Q: What does r2SCAN meta-GGA give for Ba2Sb2O7 (space group Imma, No. 74) (remark: without LO-TO splitting)?
A: The highest Γ-point phonon frequency is 735 cm^-1.

Task: estimate the r2SCAN+U result for NiAsO3 (space group P1) (remark: without LO-TO splitting).
Answer: highest Γ-point phonon frequency 863 cm^-1

Q: What does r2SCAN meta-GGA give for CaAl4O7 (space group C2/c, No. 15) (remark: without LO-TO splitting)?
A: The highest Γ-point phonon frequency is 945 cm^-1.

Q: What does r2SCAN meta-GGA give for BaBe2Si2O7 (space group Pmn21) (remark: without LO-TO splitting)?
A: The highest Γ-point phonon frequency is 1055 cm^-1.

Task: estimate the r2SCAN meta-GGA result for NbVO5 (space group Pnma, No. 62) (remark: without LO-TO splitting).
Answer: highest Γ-point phonon frequency 1046 cm^-1

Experiment gives Pb2WO5 (C2/m) a highest zone-centre phonon of 923 cm⁻¹ (powder, Raman and infrared spectroscopy).
Q: What does r2SCAN+U give for Pb2WO5 (space group C2/m, No. 12) (remark: without LO-TO splitting)?
A: The highest Γ-point phonon frequency is 945 cm^-1.

Experimentally, InP (zinc blende (B3), F-43m) has a highest zone-centre phonon of 306.9 cm⁻¹ (confocal micro-Raman).
Task: estimate the HSE06+D3 result for wurtzite InP (space group P63mc) (remark: without LO-TO splitting).
Answer: highest Γ-point phonon frequency 353 cm^-1

Q: What does r2SCAN meta-GGA give for Ca24Ru5VO36 (space group P-3) (remark: without LO-TO splitting)?
A: The highest Γ-point phonon frequency is 644 cm^-1.

In experiments on SiC (3-layer polytype, F-43m), the highest zone-centre phonon is 795 cm⁻¹ (Raman).
Task: estimate the HSE06 hybrid DFT result for 10H-SiC (space group P3m1, No. 156) (remark: without LO-TO splitting).
Answer: highest Γ-point phonon frequency 980 cm^-1

Task: estimate the r2SCAN meta-GGA result for Na2Ti4O9 (space group C2/m, No. 12) (remark: without LO-TO splitting).
Answer: highest Γ-point phonon frequency 942 cm^-1

When Zn2GeO4 (R-3) is measured, the highest zone-centre phonon is 802 cm⁻¹ (micro-Raman).
Q: What does HSE06 hybrid DFT give for Zn2GeO4 (space group P4122) (remark: without LO-TO splitting)?
A: The highest Γ-point phonon frequency is 733 cm^-1.

Experimentally, CaV2O6 (C2/m) has a highest zone-centre phonon of 958 cm⁻¹ (powder, Raman spectroscopy).
Q: What does r2SCAN meta-GGA give for CaV2O6 (space group C2/m) (remark: without LO-TO splitting)?
A: The highest Γ-point phonon frequency is 1001 cm^-1.

Task: estimate the r2SCAN meta-GGA result for CuMg2AlSe4 (space group Pmn2_1, No. 31) (remark: without LO-TO splitting).
Answer: highest Γ-point phonon frequency 364 cm^-1

Q: What does r2SCAN meta-GGA give for Li2TaNbO6 (space group R3) (remark: without LO-TO splitting)?
A: The highest Γ-point phonon frequency is 902 cm^-1.

Experiment gives HoVO4 (I41/amd) a highest zone-centre phonon of 891 cm⁻¹ (Raman).
Task: estimate the r2SCAN meta-GGA result for scheelite-type HoVO4 (remark: without LO-TO splitting).
Answer: highest Γ-point phonon frequency 849 cm^-1

Task: estimate the r2SCAN meta-GGA result for RbYO2 (space group R-3m, No. 166) (remark: without LO-TO splitting).
Answer: highest Γ-point phonon frequency 476 cm^-1